Calculated properties

ScRu2 in P63/mmc (+1.5% biaxial strain in the (10-10) plane) was studied in DFT-r2SCAN, where its lattice parameter c equals 8.760 angstrom, its density ρ equals 8.342 g cm⁻³, its avg. NN distance r_NN equals 2.651 angstrom, its shortest center-to-vertex distance in the Ru coordination polyhedron equals 2.458 angstrom, its longest Ru bond length in the first coordination shell equals 2.672 angstrom and its ε_zz (z normal to the (10-10) plane) equals -1.745 %. Experimentally, unstrained ScRu2 (MgZn2 type (C14), P63/mmc) has a = 5.195, c = 8.525 Å.
antimony telluride (Sb2Te3) in R-3m (-1.5% axial strain in the [11-20] direction) was studied in DFT (LDA), where its lowest zone-center optical phonon frequency (negative if imaginary) equals 52.50 1/cm.
ZrMoN2 in R-3m ((10-10) biaxial strain, ε = +0.75%) was studied in DFT-PBE (remark: doubtful), where its E_strain equals 1.477 meV atom⁻¹.
Within DFT-r2SCAN, SnGe3Si2N8 in Pm is found to have a theoretical band gap of 2.5 eV.
KVOSe in Pmm2 was studied in DFT-HSE06, where its magnetic moment per atom equals 0.5 μ_B/atom.
Within revPBE, CoAu2Ag in C2/m (-0.8% axial strain in the [100] direction) is found to have a magnetic moment per atom of 0.5 μ_B/atom.
w-boron nitride ((0001) biaxial strain, ε = +3%) was studied in AM05, where its theoretical band gap equals 5.2 eV. Measurements on unstrained BN (hexagonal (α-BN), P63/mmc) find a band gap of 6.0 eV (approximate).
LaHg2 in P6/mmm was studied in DFT-PBEsol, where its DOS within ~0.2 eV of E_F equals 0.670 states/eV per atom and its average band velocity magnitude at E_F equals 5.591 10⁵ m/s.
Within SevenNet-0 (machine-learned potential), ferroelectric lithium niobate (remark: without LO-TO splitting) is found to have an ω_max(Γ) of 837 1/cm. Experimentally, LiNbO3 (R-3) has a highest zone-centre phonon of 738 cm⁻¹ (powder, Raman scattering).
Within CHGNet 0.3.0 (machine-learned potential), RuCoPtSi6 in Imm2 ((100) biaxial strain, ε = -0.5%) (remark: doubtful: it relaxed to a cell whose proportions differ from the given one's by over 8%) is found to have an E_strain of 0.325 meV atom⁻¹ and a mean in-plane normal stress in the tension-positive convention of -0.761 GPa.
Mg2CaHgO4 in R3m (pressurized to 20 GPa) was studied in PET-OMat-S+D3(BJ) (machine-learned potential), where its atomic volume equals 10 Å3/atom.
Within DFT-PBEsol, HfTiV2O8 in Cmm2 (+1% biaxial strain in the (010) plane) is found to have a magnetic moment per atom of 0.2 μ_B/atom.